## VOH3 (Aem2)
HSE06+D3(BJ) results
remark: doubtful
calculated band gap: 0.79 eV

## monoclinic intermetallic PdCo2Pt5Ni2 (P2/m, #10)
PBEsol+DMFT results
calculated band gap: 0.00 eV

## tetragonal perovskite TiSnO3
DFT (r2SCAN) results
calculated band gap: 1.16 eV
experiment: TiSnO3 (R-3): band gap 1.82 eV (powder, diffuse reflectance)

## MoO3-II (P21/m), -1.5% biaxial strain in the (001) plane, other dimensions held
M06 results
calculated band gap: 3.91 eV
experiment: unstrained MoO3 (orthorhombic, Pnma): band gap 3.03 eV (powder, UV-vis diffuse reflectance)

## monoclinic PtV2S6 (platinum vanadium sulfide) (C2/m, #12)
HSE12 results
calculated band gap: 0.00 eV

## orthorhombic Hg3Mg2S4Se (Imm2, #44)
DFT (PBEsol) results
calculated band gap: 0.55 eV

## monoclinic C10H2I2O2S2 (P2_1/c, #14), under 6 GPa
HSE06+D3(BJ) results
calculated band gap: 0.79 eV

## triclinic CuV2O6 (copper vanadium oxide) (P-1, #2), biaxially strained by -1.6% in the (001) plane
hybrid DFT (HSE06) results
calculated band gap: 3.50 eV

## trigonal CsInBiH (cesium indium bismuth hydride) (P3m1, #156)
MS-PBEl results
remark: doubtful
calculated band gap: 0.00 eV

## cubic BaPtSi (barium platinum silicide) (P2_13, #198), cell parameters taken from BaRhSi
DFT (r2SCAN) results
calculated band gap: 0.00 eV

## orthorhombic intermetallic Zr6FeIn5 (Immm, #71)
hybrid DFT (HSE06) results
calculated band gap: 0.00 eV

## triclinic C10H8Br2F2Sb2Pt (P-1, #2)
HSE03+SOC results
calculated band gap: 0.60 eV

## tetragonal Li4BaGeSi2 (P4/mmm, #123)
DFT (r2SCAN) results
calculated band gap: 0.00 eV

## triclinic C6H4ClNO2 (P-1, #2), under 1.5 GPa
DFT (LDA) results
calculated band gap: 3.02 eV

## Li4SiGeS6 (Cm), +3% biaxial strain in the (001) plane
hybrid DFT (HSE06) results
calculated band gap: 2.45 eV

## tetragonal GeS2 (I-42d, #122)
DFT (PBEsol) results
calculated band gap: 2.34 eV
experiment: GeS2 (amorphous, glass): optical gap 3.2 eV (approximate)

## orthorhombic AgCd2GaO4 (silver cadmium gallium oxide) (Aem2, #39)
hybrid DFT (HSE06) results
calculated band gap: 0.61 eV

## VBPO (P4/nmm)
hybrid DFT (HSE06) results
calculated band gap: 0.00 eV

## orthorhombic C6H3I3 (P2_12_12_1, #19)
rVV10 results
calculated band gap: 2.63 eV

## BaLa2O4 (Cmcm), +1.5% uniaxial strain along [100], other dimensions held
r2SCAN0 results
calculated band gap: 5.08 eV

## CsHP2MoO9 (P21/c)
hybrid DFT (HSE06) results
calculated band gap: 4.85 eV

## Ca5Ga2As4 (Cmce)
hybrid DFT (HSE06) results
remark: doubtful
calculated band gap: 0.21 eV

## tetragonal intermetallic ZrMnNi6 (P4/mmm, #123)
PBEsol+SOC results
calculated band gap: 0.00 eV

## C6H8N3O5Re (P-1), at 6 GPa
optB86b-vdW results
calculated band gap: 2.94 eV

## cubic intermetallic TaPdCuIn (F-43m, #216)
M06-SX results
calculated band gap: 0.00 eV

## rhombohedral Pb3Cd2Se5 (lead cadmium selenide) (R-3m, #166), ε_[11-20] = -1%, uniaxial
hybrid DFT (HSE06) results
calculated band gap: 0.86 eV

## cubic CaInF6 (calcium indium fluoride) (Fm-3m, #225)
LDA+SOC results
calculated band gap: 0.00 eV

## tetragonal La3Pd2O7 (lanthanum palladium oxide) (I4/mmm, #139)
DFT (r2SCAN) results
calculated band gap: 0.00 eV

## monoclinic intermetallic Rh2Ni4In7Sn (Pm, #6)
hybrid DFT (HSE06) results
calculated band gap: 0.00 eV

## rhombohedral Zn4HgSSe4 (R3m, #160)
M05-2X results
calculated band gap: 3.69 eV

## cubic SiI4 (I-43m, #217)
M06-2X results
calculated band gap: 5.68 eV

## C3HClS3 (P21/c)
DD-r2SCANH results
calculated band gap: 4.05 eV